With r2SCAN+D3(BJ), we obtain for trigonal InSiTe3 (P-31m) (uniaxial strain ε = -0.8% along [1-100]) a calculated E_gap of 0.66 eV.
Calculations on rhombohedral AlLiO6Sn2 (R3) with LDA (remark: doubtful: it includes the strain energy of another functional's geometry) yield a ΔHf of -2.40 eV atom⁻¹.
With r2SCAN, we obtain for orthorhombic InLaSe3 (Pnma) (remark: doubtful) a ⟨ε∞⟩ of 9.135 and a static refractive index n(0) averaged over directions of 3.022.
With PET-OMAD-S (machine-learned potential), we obtain for tetragonal Al4LuTi2 (I4/mmm) a VRH shear modulus G of 53.32 GPa, a Young's modulus (Voigt–Reuss–Hill average) of 133.4 GPa, a C11 of 159.5 GPa, a C12 of 73.00 GPa, a C13 of 59.30 GPa and a C33 of 115.8 GPa.
Calculations on tetragonal Br2Cd2Cl4CsK (I4/mmm) with r2SCAN yield a hole eff. mass (directional harmonic avg.) of 0.558 m_e and a maximum zone-centre phonon frequency ω_max of the modelled cell of 266.6 cm^-1.
Calculations on orthorhombic NiSi2Y2Zn (Pmm2) with PET-OMat-S (machine-learned potential) yield a VRH shear modulus G of 53.25 GPa, a Young's modulus (Voigt–Reuss–Hill average) of 133.8 GPa, a ν (Hill average) of 0.256, a polycrystalline longitudinal sound velocity of 5.578 km s⁻¹, a transverse elastic wave velocity in the polycrystal of 3.193 km s⁻¹ and a Debye temperature derived from elastic moduli of 396.0 K.
Calculations on rhombohedral HgPb4S5 (R-3m) with PBEsol (remark: doubtful: the cell is unstable against strain in DFT) yield a C11 of 51.41 GPa, a C12 of 91.29 GPa, a C13 of 50.44 GPa, a C33 of 86.83 GPa and a C44 of -30.93 GPa.
With PBEsol, we obtain for monoclinic CaIInO2 (C2/m) an average volume per atom of 20.2 Å3/atom.
With r2SCAN+D3(BJ)-ATM, we obtain for CdCN2 (R-3m) (+0.5% biaxial strain in the (0001) plane) a lowest zone-center optical phonon frequency (negative if imaginary) of 196.8 cm^-1, a ⟨ε∞⟩ of 4.142, a static refractive index n(0) averaged over directions of 2.035 and a signed birefringence (nε − nω) of 0.647.
Calculations on Ni6Ga4AlIn (I4/mmm) with LDA yield a density of states N(E) averaged over approximately EF ± 0.4 eV of 0.437 states/eV per atom.
With PBEsol, we obtain for cubic CoMn2Sn (F-43m) (biaxially strained by +1% in the (111) plane) (remark: doubtful) a density of states N(E) averaged over approximately EF ± 0.2 eV of 1.077 states/eV per atom, a mean carrier speed at the Fermi energy of 1.048 10⁵ m/s, a spin polarization near EF of 81.15 %, a highest spin magnetic moment among all atomic sites of 3.004 μB, a strain energy per atom of 2.508 meV per atom and an average in-plane normal stress (+ tensile, − compressive) of 3.160 GPa.
With MACE-MPA-0 (machine-learned potential), we obtain for monoclinic CoNiZr2 (P21/m) a bulk modulus B0 of 130 GPa.
Calculations on tetragonal CHf2O (P4/mmm) with MACE-MPA-0 (machine-learned potential) yield a bulk modulus B0 of 254 GPa.
With HSE06, we obtain for CdAgCu (I4mm) a lowest zone-center optical phonon frequency (negative if imaginary) of 108.0 cm^-1.
Calculations on triclinic BePSb3Si2Zn (P1) with PET-OMat-S (machine-learned potential) yield an average volume per atom of 24.2 Å3/atom.
With rev-vdW-DF2, we obtain for monoclinic As4Ga6InSb3 (Cm) a calculated E_gap of 0.00 eV.
With HSE06, we obtain for C54 Si2Ti an average volume per atom of 13.9 Å3/atom. In experiments on Si2Ti (Fddd), the volume is 14.14 Å³/atom (diffraction).
Calculations on tetragonal GeO8Sn3 (P-4m2) (at p = 2.5 GPa) with HSE12s (remark: without LO-TO splitting) yield an ω_max(Γ) of 840 cm^-1.
With r2SCAN+D3(BJ), we obtain for orthorhombic BGa3P4 (Amm2) a calculated lowest direct bandgap of 1.099 eV.
Calculations on tetragonal BeLi2S4Sn (I-4) (constrained to the Li2BeSnSe4 lattice) with PBEsol yield a calculated lowest direct bandgap of 2.244 eV.
With AM05, we obtain for monoclinic GeO7Sc2Sn (Cm) (remark: doubtful: it includes the strain energy of another functional's geometry) a ΔHf of -2.46 eV atom⁻¹.
Calculations on Ir2CdAl (P4/mmm) with PET-OMat-S (machine-learned potential) yield a bulk modulus B0 of 182 GPa.
Calculations on L10 MnPt with r2SCAN yield a magnetic moment per atom of 0.00 Bohr magnetons per atom.
With LAK, we obtain for rhombohedral C5PbSi4 (R3m) (remark: doubtful: it includes the strain energy of another functional's geometry) a ΔHf of 0.27 eV atom⁻¹.